Relaxed structures from a DFT study of Rh on Cd's site in CdSe (P63mc)

They can include metastable forms and reference structures, such as a clean host or a free molecule. Learned potentials proposed many of the starting structures, and made any amorphous part.

A periodic cell (24 Cd and 24 Se atoms), relaxed in HSE06:
48
Lattice="8.6326 0 -7.0431 -4.3163 7.476 -7.0431 4.3163 7.476 7.0431" pbc="T T T"
Cd 4.324 5.013 -10.58
Se 4.284 4.981 -7.928
Se 2.137 8.707 -7.926
Se 6.456 8.728 -7.9
Cd 8.605 2.506 -7.029
Cd 2.125 6.213 -7.04
Cd 6.431 6.225 -7.045
Cd -2.189 6.264 -7.047
Cd -0.002 9.956 -7.025
Cd 4.28 9.963 -7.042
Cd 8.621 9.969 -7.03
Se 4.338 2.506 -4.412
Se 8.651 2.497 -4.385
Se -2.149 6.248 -4.401
Se 2.164 6.227 -4.394
Se 6.47 6.237 -4.396
Se 0.023 9.979 -4.383
Se 4.322 9.982 -4.395
Se 8.65 9.984 -4.387
Se 6.473 13.714 -4.404
Cd 2.187 1.268 -3.519
Cd 6.488 1.251 -3.532
Cd -0.003 4.984 -3.519
Cd 4.324 4.989 -3.507
Cd 8.627 4.991 -3.508
Cd -2.132 8.738 -3.497
Cd 2.179 8.717 -3.522
Cd 6.485 8.737 -3.542
Cd 4.321 12.471 -3.511
Se 2.137 1.266 -0.872
Se -0.038 4.987 -0.876
Se 4.289 4.974 -0.868
Se 8.601 4.984 -0.861
Se 2.143 8.723 -0.874
Se 6.45 8.722 -0.891
Se 10.779 8.718 -0.881
Se -0.02 12.462 -0.874
Se 4.277 12.464 -0.868
Cd 2.125 6.234 -0.006
Cd 6.436 6.238 0.004
Cd 10.766 6.225 -0.008
Cd 4.303 9.971 0.004
Cd 8.609 9.961 -0.02
Se 4.324 9.972 2.648
Se 2.153 6.222 2.652
Se 6.483 6.247 2.652
Cd 4.332 5 3.527
Cd 2.176 8.712 3.519

A periodic cell (24 Cd and 24 Se atoms), relaxed in DD-RSH-CAM with forces of up to 0.16 eV/Å left:
48
Lattice="8.6326 0 -7.0431 -4.3163 7.476 -7.0431 4.3163 7.476 7.0431" pbc="T T T"
Cd 4.326 5.009 -10.58
Se 4.286 4.976 -7.929
Se 2.137 8.701 -7.927
Se 6.455 8.72 -7.894
Cd 8.611 2.499 -7.03
Cd 2.129 6.21 -7.039
Cd 6.434 6.216 -7.045
Cd -2.187 6.25 -7.044
Cd -0.004 9.946 -7.024
Cd 4.279 9.955 -7.039
Cd 8.619 9.963 -7.026
Se 4.341 2.502 -4.414
Se 8.654 2.492 -4.385
Se -2.146 6.244 -4.399
Se 2.167 6.222 -4.394
Se 6.472 6.232 -4.397
Se 0.024 9.973 -4.382
Se 4.323 9.978 -4.393
Se 8.653 9.979 -4.384
Se 6.475 13.71 -4.403
Cd 6.489 1.247 -3.533
Cd 2.19 1.264 -3.523
Cd 0 4.979 -3.518
Cd 4.325 4.984 -3.505
Cd 8.626 4.985 -3.505
Cd -2.13 8.733 -3.492
Cd 2.18 8.713 -3.522
Cd 6.486 8.732 -3.542
Cd 0.018 12.47 -3.516
Cd 4.323 12.468 -3.51
Se 2.138 1.256 -0.874
Se -0.035 4.98 -0.877
Se 4.292 4.966 -0.867
Se 8.604 4.977 -0.859
Se 2.144 8.721 -0.876
Se 6.45 8.714 -0.89
Se 10.781 8.712 -0.877
Se -0.019 12.454 -0.874
Se 4.281 12.458 -0.867
Cd 2.129 6.235 -0.012
Cd 6.438 6.23 0.004
Cd 10.769 6.218 -0.005
Cd 4.305 9.966 0.004
Cd 8.608 9.957 -0.022
Se 4.327 9.967 2.649
Se 2.152 6.216 2.664
Se 6.485 6.243 2.652
Cd 2.18 8.706 3.525
